DFT results

RbMn2Se4 in P2/m, No. 10, double counting: following, bands: r2scan, kelvin: 600 by r²SCAN+DMFT at 600 K → resistivity's change with a tenth of the assumed scattering rate 10 %, paramagnet's power factor at 600 K by DMFT 1.6 μW/(cm K²), paramagnet's electronic thermal conductivity at 600 K by DMFT 2.1 W/(m K)
NbPt6Ga in Fm-3m, No. 225 by r2SCAN meta-GGA → bulk modulus 256 GPa
CdGaPS in R3m, No. 160 by r²SCAN+rVV10 → formation energy -0.61 eV per atom
BiNiO3 in P21/c by r²SCAN+rVV10 (remark: only rough, in a semimetal) → ratio of the second-greatest to the greatest of the three principal plasma energies 0.96
Mg4Ag3Sn in R-3m, No. 166 by r2SCAN meta-GGA → formation energy -0.17 eV per atom
defect chalcopyrite CdIn2Se4 by Boltzmann equation in r²SCAN+rVV10 → share of the lattice thermal conductivity that is tunnelling between modes at 300 K by the Boltzmann equation in r2SCAN 1.47 %, ratio of the best direction's lattice thermal conductivity to the worst's at 300 K by the Boltzmann equation in r2SCAN 1.28, lattice thermal conductivity in its worst direction at 300 K by the Boltzmann equation in r2SCAN 3.32 W/(m K), mean width of the phonons, as a share of their frequency, at 300 K by the Boltzmann equation in r2SCAN 1.09 %, mean lattice thermal conductivity at 300 K by the Boltzmann equation in r2SCAN 3.64 W/(m K)
BiRhS in P2_13, No. 198 by AMSET (on HSE06's bands) → mobility of electrons in the photodiode 59.3 cm²/(V s), mobility of holes in the photodiode 339.4 cm²/(V s)
Ga2GeSe in I-42d by r2SCAN meta-GGA → shear modulus 36 GPa, Young's modulus 89 GPa
Sr2EuSbO6 in P21/c, (001) surface by r2SCAN meta-GGA → surface energy 1.14 J/m²
Ce2PSe in I41/amd by r2SCAN meta-GGA → volume 27.0 Å³ per atom
MgHg2Se3 in Imm2, temperature: 300 by HSE06 hybrid DFT → lattice thermal conductivity along c at 300 K by the Boltzmann equation in HSE06 1.29 W/(m K)
IO3 in P-1, No. 2 by r²SCAN+D4 → lattice thermal conductivity in r2SCAN with dispersion forces at 300 K in the best direction 4.9 W/(m K)
Ag2ZnGeSe2S2 in Pmn2_1, No. 31 by r2SCAN meta-GGA → volume 23.2 Å³ per atom
PbNb6Te8 in P-3, No. 147 by r2SCAN meta-GGA → formation energy -0.49 eV per atom
Sc5Al4 in P6_3/mcm, No. 193 by r2SCAN meta-GGA → formation energy -0.39 eV per atom
Tl2Cu2SnS4 in Ibam by r²SCANh → computed band gap 1.09 eV [experiment: band gap 1.4 eV (powder)]